Formula  Space group  System  Functional  Remark  Result  expt.
HfZrVTe2Se4  P1  -  r²SCAN+D3(BJ)-ATM  -  N(E) within ~0.4 eV of E$_{F}$ 0.406 states/eV per atom; electron spin polarization in an energy window around E$_{F}$ 59.99 %; largest on-site spin moment 1.644 μB  -
CrCoB  Fmmm  (110) surface, 3.5 Å film  r²SCAN  doubtful  magnetic moment 0.7 μB per atom  -
Mn$_{3}$NaO$_{6}$  C2/m  -  HSE  -  largest on-site spin moment 3.005 μB  -
ilmenite-type magnesium metagermanate  R-3  point defect $\mathrm{Au_{Ge}}$, 1 in 14  r²SCAN  -  calculated largest gap near E$_{F}$ 1.586 eV; calculated occupied-unoccupied gap 1.082 eV  undoped MgGeO3 (Pbca): optical gap 5.68 eV (polycrystal, 295 K, diffuse reflectance)
GdNaSe$_{2}$  R-3m  (11-20)-oriented surface, 6.2 Å film  HSEsol  -  ionization energy 4.8 eV  -
magnesium orthovanadate  R-3m  (0001)-oriented surface, 4.6 Å film  HSE  -  specific surface energy 2.0 J/m²  -
InGa7P8  R3m  -  SOGGA  -  calculated largest gap near E$_{F}$ 1.113 eV; calculated occupied-unoccupied gap 1.113 eV  -
ThSi2-type YSi2  I41/amd  Nb substituting for Si, 1 in 20  r²SCAN  -  lattice parameter c 14.54 Å; ⟨d⟩ from the doped site to its 3 NNs 2.446 Å; ΔV/V (per-atom volumes) 2.091 %  -
titanium monotelluride  P4/nmm  sheet, 2 layers  rVV10  -  N(E) within ~0.2 eV of E$_{F}$ 0.919 states/eV per atom  -
Ta8Ni3Pt  P422  -  PET-OMat-S (machine-learned potential)  -  S-wave velocity of the polycrystalline material 2.278 km s⁻¹; elastic-constant Debye temperature T$_{D}$ 300.7 K  -
rock-salt indium(III) arsenide  Fm-3m  point defect $\mathrm{Re_{In}}$, 1 in 16  GGA-PBEsol  doubtful  energy of substitution 1.0 eV  -
GaTlLi$_{2}$Se$_{4}$  I-4  neutral point defect $\mathrm{Vac_{Ga}}$, 64-atom cell, from the pure elements  PET-OMat-S (machine-learned potential)  -  E$_{f}$ 3.5 eV  -
OsRuTe$_{4}$  P2/m  (110)-oriented surface, 9.6 Å film  r²SCAN  -  ionization energy 4.7 eV  -
Sc2InN3  C2/c  (010) surface, 4.8 Å film  GGA-PBEsol  -  specific surface energy 2.3 J/m²  -
SrCa3Zn  Cm  neutral Zn-on-Sr antisite (12-fold site), 30-atom cell, from the pure elements  HSE  doubtful: it includes the strain energy of another functional's geometry  E$_{f}$ 0.5 eV  -
CuZnRh$_{2}$Ti$_{2}$  C2/m  -  BLYP  -  N(E) within ~0.4 eV of E$_{F}$ 0.657 states/eV per atom  -